{"compound": "rhombohedral FeIn2SnO6", "space_group": "R-3", "system": "spins ferromagnetic", "method": "DFT (PBEsol)", "computed bandgap [eV]": 0.00}
{"compound": "tetragonal Sn3Ge3Se5Te", "space_group": "P4mm", "system": "+0.8% biaxial strain in the (001) plane", "method": "GW (G0W0@r2SCAN)", "computed bandgap [eV]": 0.42}
{"compound": "trigonal YGeTaO6", "space_group": "P-31c", "method": "DFT (PBEsol)", "E_form [eV/atom]": -2.78}
{"compound": "cubic InTi4NiSe8", "space_group": "F-43m", "system": "on the lattice of InCr4NiSe8", "method": "DFT (PBEsol)", "density of states within about 0.4 eV of the Fermi energy [states/eV per atom]": 0.613, "spin polarisation near the Fermi level [%]": 23.72, "G_VRH [GPa]": 27.50, "Hill Young's modulus EH [GPa]": 75.75, "elastic stiffness coefficient c11 [GPa]": 130.7, "elastic stiffness coefficient c12 [GPa]": 89.14}
{"compound": "tetragonal VPO5 (vanadium oxyphosphate)", "space_group": "P42/mbc", "method": "r2SCAN+D3(BJ)", "average electron effective mass [mₑ]": 2.90}
{"compound": "orthorhombic AlMo5", "space_group": "Cmmm", "system": "-1.5% biaxial strain in the (010) plane", "method": "DFT (r2SCAN)", "length of lattice vector a [angstrom]": 4.361, "lattice parameter b [angstrom]": 9.553, "unit cell dimension c [angstrom]": 4.391, "calculated density [g/cc]": 9.198, "⟨dNN⟩ [angstrom]": 2.670, "minimum first-shell coordination distance d_min of Mo [angstrom]": 2.627}
{"compound": "orthorhombic HfMo2N2", "space_group": "Immm", "method": "hybrid DFT (HSE06)", "E_form [eV/atom]": -0.63}
{"compound": "YScAl4N6", "space_group": "Pm", "system": "+2.4% uniaxial strain along [001]", "method": "HSEsol", "computed lowest direct band-gap energy E_dir [eV]": 2.398}
{"compound": "monoclinic Zn6SSeTe4", "space_group": "Cm", "method": "DFT (PBEsol)", "E_form [eV/atom]": -0.37}
{"compound": "cubic CuAlF4", "space_group": "P-43m", "system": "at 2 GPa", "method": "DFT (PBEsol)", "remark": "doubtful", "hole effective mass (harmonic mean over directions) [mₑ]": 9.198}
{"compound": "orthorhombic HfTe5 (hafnium pentatelluride)", "space_group": "Cmcm", "system": "-4.5% uniaxial strain along [100]", "experiment": "unstrained HfTe5 (Cmcm): band gap = 0.03 eV (single crystal, 185 K, ARPES)", "method": "HSE06+D3(BJ)", "computed bandgap [eV]": 0.00}
{"compound": "cubic Sc2Ni2O7", "space_group": "Fd-3m", "method": "PET-OMAD-S (machine-learned potential)", "aggregate compressional wave velocity VP [km/s]": 8.693, "transverse sound velocity vt of the polycrystalline aggregate [km/s]": 4.908, "Debye temperature derived from elastic moduli [K]": 767.1}
{"compound": "tetragonal NiIr2Ge2", "space_group": "P4/mbm", "system": "at 5 GPa", "method": "DFT (r2SCAN)", "V/N [Å³/atom]": 14.0}
{"compound": "orthorhombic ScLiAlSn", "space_group": "Pmmm", "method": "SevenNet-l3i5 (machine-learned potential)", "remark": "doubtful: it relaxed to a cell whose proportions differ from the given one's by over 8%; without LO-TO splitting", "highest Γ-point phonon frequency [1/cm]": 335}
{"compound": "tetragonal LiAgB2S4", "space_group": "I-4", "method": "rMGGAC", "computed lowest direct band-gap energy E_dir [eV]": 3.146}
{"compound": "tetragonal BaMg2Au2", "space_group": "I4/mmm", "system": "-0.75% uniaxial strain along [001]", "method": "DFT-LDA", "density of states within about 0.2 eV of the Fermi energy [states/eV per atom]": 0.466, "ΔE vs. the undeformed cell [meV per atom]": 0.200, "uniaxial stress (tension positive) [GPa]": -0.353}
{"compound": "hexagonal MgTe (magnesium telluride)", "space_group": "P63/mmc", "system": "at 4 GPa", "method": "vdW-DF2", "photon energy at which the absorption coefficient reaches 10 μm⁻¹ [eV]": 2.961, "589 nm reflectivity [%]": 24.10, "n(589 nm)": 2.927, "optical constant k at λ = 589 nm": 0.068, "n(193 nm)": 1.368, "optical constant k at λ = 193 nm": 2.348}
{"compound": "monoclinic C12H32N2O9", "space_group": "C2", "method": "optB88-vdW", "E_form [eV/atom]": -0.51}
{"compound": "MgCoIrSn", "space_group": "F-43m", "method": "DFT-LDA", "net spin moment [Bohr magnetons per atom]": 0.03}
{"compound": "In2GeO", "space_group": "I-42d", "method": "DFT (r2SCAN)", "remark": "doubtful: the average over energy may be far from the value at the Fermi level itself, and can even change the other way", "density of states within about 0.2 eV of the Fermi energy [states/eV per atom]": 0.096}
{"compound": "rhombohedral Ca3TeO6 (tricalcium tellurate)", "space_group": "R-3", "method": "LAK", "computed lowest direct band-gap energy E_dir [eV]": 4.794}
{"compound": "orthorhombic Ni4Ru3Al", "space_group": "Pmmm", "system": "-1.5% biaxial strain in the (001) plane", "method": "WC", "computed bandgap [eV]": 0.00}
{"compound": "trigonal Ba3SrNb2O9", "space_group": "P-3m1", "system": "+6.75% shear strain between [0001] and [11-20]", "method": "DFT (r2SCAN)", "computed bandgap [eV]": 3.33}
{"compound": "cubic Mg2Y6N", "space_group": "Fm-3m", "method": "hybrid DFT (HSE06)", "V/N [Å³/atom]": 26.9}